Benchmark for KBaB5O9 (P21/c)

Volume
- calculated, LDA: 11.76 Å³/atom
- calculated, B3LYP: 13.01 Å³/atom
- calculated, SCAN: 12.37 Å³/atom
- calculated, PBE: 12.98 Å³/atom
- calculated, RPBE: 13.68 Å³/atom
- calculated, BLYP: 13.43 Å³/atom
- calculated, revPBE: 13.56 Å³/atom
- calculated, PBE+D3: 12.48 Å³/atom
- calculated, PBEsol: 12.42 Å³/atom
- calculated, r2SCAN: 12.46 Å³/atom
- calculated, HSE06+D3: 12.1 Å³/atom
- calculated, HSE06: 12.66 Å³/atom
- calculated, PBE0: 12.67 Å³/atom
- calculated, r2SCANh: 12.41 Å³/atom
- measured: 12.29 Å³/atom (296 K, diffraction)